DFT results

Task: estimate the DFT (LDA) result for GaInAsSb [P3m1].
Answer: density of states within about 0.2 eV of the Fermi level 0.126 states/eV per atom

Q: What does DFT (PBEsol) give for Ru2P [Fm-3m]?
A: The density of states within about 0.2 eV of the Fermi level is 1.235 states/eV per atom, the mean Fermi velocity is 5.087 10⁵ m/s, the shear modulus (Hill average) is 63.23 GPa, the Young's modulus (Hill average) is 176.0 GPa, the elastic constant C11 is 460.0 GPa and the elastic constant C12 is 176.6 GPa.

Task: estimate the DFT (r2SCAN) result for Mn₂BaAs₂ [I4/mmm] (remark: not the ground state).
Answer: density of states within about 0.2 eV of the Fermi level 0.716 states/eV per atom, spin polarisation near the Fermi level -5.30 % and largest spin moment on one atom 3.341 μB
When it is measured, the ordered moment is 3.88 μB (tetragonal ThCr2Si2-type, for Mn, 10 K, neutron powder diffraction).

Task: estimate the DFT (PBEsol) result for Ni3Ag3Sn2 [Amm2] (-1% biaxial strain in the (001) plane).
Answer: density of states within about 0.2 eV of the Fermi level 0.570 states/eV per atom, energy relative to the unstrained cell 1.273 meV/atom and mean in-plane stress, positive in tension -1.239 GPa

Task: estimate the DFT (PBE) result for Mn2Sb [P4/nmm] (remark: not the ground state).
Answer: density of states within about 0.2 eV of the Fermi level 0.840 states/eV per atom, spin polarisation near the Fermi level -40.01 % and largest spin moment on one atom 3.475 μB
In the lab, Mn2Sb (P4/nmm) shows an ordered moment of 2.13 μB (Cu2Sb type, for Mn, Mn I site).

Q: What does DFT (PBEsol) give for PtPdSi₂ [Pmn2₁]?
A: The density of states within about 0.2 eV of the Fermi level is 0.259 states/eV per atom.

Task: estimate the DFT (LDA) result for Li2RhGa [F-43m] (+3% biaxial strain in the (001) plane, other dimensions held).
Answer: density of states within about 0.2 eV of the Fermi level 0.344 states/eV per atom and mean Fermi velocity 7.434 10⁵ m/s

Task: estimate the DFT (LDA) result for a freestanding sheet of CuS.
Answer: density of states within about 0.2 eV of the Fermi level 1.047 states/eV per atom

Q: What does DFT (PBE) give for Ta3Nb3Si4 [Amm2] (-0.8% biaxial strain in the (001) plane)?
A: The density of states within about 0.2 eV of the Fermi level is 0.627 states/eV per atom, the energy relative to the unstrained cell is 2.499 meV/atom and the mean in-plane stress, positive in tension is -3.035 GPa.

Q: What does rev-vdW-DF2 give for Sn₄C₃Ge [P3m1]?
A: The density of states within about 0.2 eV of the Fermi level is 0.221 states/eV per atom.

Task: estimate the revPBE result for 4H-Au.
Answer: density of states within about 0.2 eV of the Fermi level 0.302 states/eV per atom and mean Fermi velocity 12.99 10⁵ m/s

Q: What does DFT (LDA) give for WSnTe₄ [P2/m]?
A: The density of states within about 0.2 eV of the Fermi level is 0.523 states/eV per atom.

Q: What does DFT (PBE) give for HfZr4N5 [C2/m] (+4.5% shear strain between [010] and [100])?
A: The density of states within about 0.2 eV of the Fermi level is 0.340 states/eV per atom, the energy relative to the unstrained cell is 14.99 meV/atom and the shear stress is 8.894 GPa.

Task: estimate the DFT (LDA) result for Mn2Ge2Se3Te [Pm] (-1.6% uniaxial strain along [100]).
Answer: density of states within about 0.2 eV of the Fermi level 0.354 states/eV per atom, spin polarisation near the Fermi level -10.92 % and largest spin moment on one atom 4.096 μB

Task: estimate the LDA (VWN) result for LiPd3 [Pm-3m] (on the lattice of LiAu3).
Answer: density of states within about 0.2 eV of the Fermi level 1.089 states/eV per atom and mean Fermi velocity 2.840 10⁵ m/s

Q: What does WC give for NbP [P6̄m2] (+0.75% biaxial strain in the (0001) plane)?
A: The density of states within about 0.2 eV of the Fermi level is 0.275 states/eV per atom and the mean Fermi velocity is 3.195 10⁵ m/s.